DFT results

tetragonal Ba-Mg-Ag-Ga compound Ba2MgAg4Ga3 (space group P-4m2, tetragonal) by r²SCAN => average volume per atom 24 Å³/atom
tetragonal Pd-Cu-Au compound Pd2Cu9Au (space group P4/mmm, tetragonal) by r²SCAN => average volume per atom 13 Å³/atom
orthorhombic K2PrI5 (potassium praseodymium iodide) (space group Pnma, orthorhombic) by r2SCAN+rVV10 => average volume per atom 39 Å³/atom
Ce6PuMg2 (space group C2/m) by r²SCAN => average volume per atom 28 Å³/atom
AcBN2 (space group P-1) by r²SCAN => average volume per atom 14 Å³/atom
monoclinic Sc-Ti-Sn compound Sc2Ti3Sn4 (space group P21/c, monoclinic) by r²SCAN => average volume per atom 21 Å³/atom
orthorhombic Cr3GaC (chromium gallium carbide) (space group Cmcm, orthorhombic) by r²SCAN => average volume per atom 12 Å³/atom
monoclinic Ba2EuPuO6 (barium europium plutonium oxide) (space group P21/c, monoclinic) by r²SCAN => average volume per atom 17 Å³/atom
hexagonal La-Co-Sn compound LaCo6Sn6 (space group P6/mmm, hexagonal) by r²SCAN => average volume per atom 17 Å³/atom
Ca3Pd4Zn4 (space group Immm) by r²SCAN => average volume per atom 20 Å³/atom
Li2AgSbSe4 (space group I-4) by r2SCAN+rVV10 => average volume per atom 26 Å³/atom
tetragonal Pd-Pt-Cu-Au compound PdPtCuAu (space group P4mm, tetragonal) by r²SCAN => average volume per atom 15 Å³/atom
orthorhombic Ni5GeAs2 (space group Immm, orthorhombic) by r²SCAN => average volume per atom 13 Å³/atom
monoclinic Ag2TiV2Te6 (silver titanium vanadium telluride) (space group C2/m, monoclinic) by r2SCAN+rVV10 => average volume per atom 26 Å³/atom
tetragonal VW2Mn5B2 (vanadium tungsten manganese boride) (space group P4/mbm, tetragonal) by r²SCAN => average volume per atom 11 Å³/atom
monoclinic La-Mg-Ru compound La2MgRu2 (space group C2/c, monoclinic) by r²SCAN => average volume per atom 23 Å³/atom
hexagonal Co-Ni compound Co5Ni (space group P-62m, hexagonal) by r²SCAN => average volume per atom 11 Å³/atom
Ba6Au3F (space group Cmc21) by r²SCAN => average volume per atom 40 Å³/atom
tetragonal La-Mg-Hf compound La2MgHf (space group P4/mmm, tetragonal) by r²SCAN => average volume per atom 30 Å³/atom
PbTiO3 (space group C2/m) by r2SCAN+rVV10 => average volume per atom 15 Å³/atom [experimental value: PbTiO3 (P4mm): volume 12.67 Å³/atom (158 K, diffraction)]
hexagonal Mn-Ga-Al compound MnGa2Al6 (space group P-62m, hexagonal) by r²SCAN => average volume per atom 16 Å³/atom
monoclinic Mg-Ir-In compound Mg8Ir2In (space group C2/m, monoclinic) by r²SCAN => average volume per atom 21 Å³/atom
tetragonal La-Pt-Cu-Al compound LaPt2CuAl (space group I-4m2, tetragonal) by r²SCAN => average volume per atom 19 Å³/atom
rhombohedral Mn4Ni8Ga3Ge (manganese nickel gallium germanide) (space group R-3m, rhombohedral) by r²SCAN => average volume per atom 12 Å³/atom
tetragonal SnNaCs2OF5 (space group I4mm, tetragonal) by r²SCAN => average volume per atom 18 Å³/atom
monoclinic YPt8P2 (yttrium platinum phosphide) (space group C2/m, monoclinic) by r²SCAN => average volume per atom 16 Å³/atom
MgRh2IrC (space group P4/mmm) by r²SCAN => average volume per atom 13 Å³/atom
ErICl2 (space group C2/m) by r2SCAN+rVV10 => average volume per atom 33 Å³/atom
orthorhombic V2KSbO8 (space group Pnma, orthorhombic) by r²SCAN => average volume per atom 15 Å³/atom
monoclinic Pd2Ni2TiHf2As4 (space group Pm, monoclinic) by r²SCAN => average volume per atom 16 Å³/atom
Fr2ThF6 (space group Immm) by r²SCAN => average volume per atom 23 Å³/atom
tetragonal Ti-Cu-In compound Ti12CuIn3 (space group P4/mmm, tetragonal) by r²SCAN => average volume per atom 18 Å³/atom